Task: estimate the PBEsol result for Mn2CaSe4 (Fd-3m) (remark: not the ground state).
Answer: volume 24.1 Å³/atom

Q: What does PBE give for a slab model of the (001) surface of HgNa (approx. thickness 8 Å, Pb instead of the outermost Hg)?
A: The work function is 3.36 eV.

Q: What does PBEsol give for a neutral Mg-on-Zn antisite defect (Mg_Zn) in ZnHgMgTe3 (P3m1) (pure-element reservoirs, 24-atom supercell)?
A: The formation energy is -0.92 eV.

Task: estimate the PBEsol result for a (11-20) slab of MoAlNb (P3m1) (thickness t = 4.5 Å).
Answer: density of states within about 0.2 eV of the Fermi level 1.097 states/eV per atom

Task: estimate the PBEsol result for InAl3P4 (P-43m) (remark: doubtful: it includes the strain energy of another functional's geometry).
Answer: energy of mixing from InP and AlP in the F-43m structure 8.458 meV/atom

Task: estimate the PBE+D3(BJ) result for In4Al3GaS2Se6 (P3m1).
Answer: density 4.605 g/cm³, mean distance to the nearest neighbour 2.528 Å, lattice constant a 3.826 Å, lattice constant c 32.64 Å, mean distance from Ga to its 4 nearest neighbours 2.523 Å and mean distance from Al to its 4 nearest neighbours 2.477 Å

Q: What does PBEsol give for Ga-site Cd (Cd_Ga) in GaIn2Sb3 (I-4m2) (on 1 of 5 sublattice sites) (remark: doubtful)?
A: The net spin moment of the cell is 0.000 μB and the largest spin moment on one atom is 0.000 μB.

In the lab, Al5Mo (P6322) shows a = 4.912, c = 8.86 Å (diffraction).
Q: What does r2SCAN give for Al5Mo (P6322)?
A: The lattice constant a is 4.868 Å and the lattice constant c is 8.831 Å.

Q: What does LAK give for Sb substituting for P (site 4 of 4) in Al3P2As (P3m1) (1 in 16) (remark: doubtful: it includes the strain energy of another functional's geometry)?
A: The substitution energy is 1.64 eV.

Q: What does LDA give for a (11-20) slab of MoWN2 (P3m1) (thickness t = 7.2 Å)?
A: The density of states within about 0.2 eV of the Fermi level is 0.436 states/eV per atom.

Q: What does MACE-MPA-0 (machine-learned potential) give for the (110) surface of RhPt (P4/mmm) (3.8 Å film)?
A: The surface energy is 2.08 J/m2.

Task: estimate the PBEsol result for a (0001) slab of SnFe3 (P63/mmc) (thickness t = 8.5 Å).
Answer: magnetic moment 1.68 μB/atom

Task: estimate the PBE result for Ba-site Cs (Cs_Ba) in TiBaO3 (Amm2) (biaxial ε_∥ = +1% on (001), doping level 1/6) (remark: doubtful: it includes the strain energy of another functional's geometry).
Answer: substitution energy 5.45 eV

Q: What does LDA give for N-site Cl (Cl_N) (next to 4 Hf and 2 Zr) in ZrHfN2 (Pmma) (on 1 of 16 sublattice sites)?
A: The density of states within about 0.4 eV of the Fermi level is 0.277 states/eV per atom.

Q: What does PET-OMat-S (machine-learned potential) give for Zn3MgO4 (Pm-3m)?
A: The volume is 10.1 Å³/atom.

Q: What does PET-MAD-S 1.6 (machine-learned potential) give for Al3Ga2As4Sb (R3m) (remark: without LO-TO splitting)?
A: The highest zone-center phonon is 381 cm-1.